Computed values

[DFT (PBE)] NbTcSb in F-43m, No. 216: volume = 20.3 Å³/atom
[HSE (33% exact exchange) defect energies in mass action] sodium-doped SnSe with a dopant concentration of 10^19.6 cm⁻³, grown at 500 °C and anion share 1: log10 of the holes per cm³ = 19.61, log10 of the solubility per cm³ = 19.61, supersaturation = -0.00321 eV
[r2SCAN meta-GGA] PdPBr in Cmcm, No. 63: net moment = 0.00 μB/atom
[HSE06+D3] ThZnAsN in Cmc21, No. 36: net moment = 0.00 μB/atom
[r2SCAN meta-GGA] Na13C6H6Cl13 in Cccm, No. 66: net moment = 0.00 μB/atom
[r2SCAN meta-GGA] VCr3B4 in Cm, No. 8: density = 6.16 g/cm³, energy above competing phases = 4 meV/atom, cohesive energy = 5.53 eV/atom, states at Fermi level = 0.52 per eV per atom
[r2SCAN meta-GGA] DyMnSi in Pnma, No. 62, (102) surface plane: surface energy = 1.45 J/m2
[PBEsol] GaN: GaN with 1 F, 1 O and 2 H added, and 1 Ga and 1 N removed, in charge state −1, structure 14d4e7: energy from the start = -4.71 eV
[PET-MAD] ThRu3B2 in P6/mmm, (11-21) surface: adsorption energy of whole N2 by a learned potential, which relaxed the structures = -1.30 eV, energy of N2's fragments side by side by a learned potential, which relaxed the structures = -2.15 eV
[r2SCAN meta-GGA] aragonite-type lead(II) carbonate: volume = 13.5 Å³/atom; vs measured: volume = 13.54 Å³/atom (diffraction)
[r2SCAN meta-GGA] CuRhSnS4 in Imma, No. 74: bulk modulus = 96 GPa
[r2SCAN meta-GGA] Si: silicon with 3 Cu added and 1 Si removed, in charge state +1, structure 7ec893: energy from the start = -1.45 eV